First-principles data

formula	space group	system	theory	result	experiment
ZnPdTeO6	P312	gap: HSE06, wavelength: 589, thickness: 500	r²SCAN with independent particles and HSE06's gap, at 589 nm	index of refraction at λ = 589 nm (if hν is below the direct bandgap) 2.45; refractive-index anisotropy Δn at 589 nm (when below the direct energy gap) 0.292	-
AgRhF6	P-1	-	r2SCAN	largest atomic magnetic moment 0.69 μB; saturation magnetisation μ_0M_s 0.22 T; magnetic energy difference ΔE = E_other − EFM (lowest-energy other order) 7 meV per magnetic atom	-
Pd2MnSn	Fm-3m	-	r2SCAN	total magnetic moment per atom 1.09 μ_B/atom	saturation moment per atom = 1.058 μB (saturation magnetisation)
Rb4AuCl5	C2/m	-	r²SCAN+rVV10	V/N 29.4 Å^3/atom	-
CuMoS2	Pc	-	r2SCAN	largest atomic magnetic moment 1.37 μB; saturation magnetisation μ_0M_s 0.00 T; magnetic energy difference ΔE = E_other − EFM (lowest-energy other order) -144 meV per magnetic atom	-
CaPb2OsO6	P21/c	-	r2SCAN	calculated bandgap energy 0.00 eV	-
BaSrVO4	P4/nmm	transition: Néel	r²SCAN+U fit to orders, Monte Carlo	antiferromagnetic ordering temperature T_N by total-energy mapping 85 K	-
PbSb2O6-type strontium metaantimonate	P-31m	-	PBEsol, fully quasi-harmonic	mean linear thermal expansion coefficient at 300 K (full QHA, PBEsol) 6.2 10⁻⁶/K	-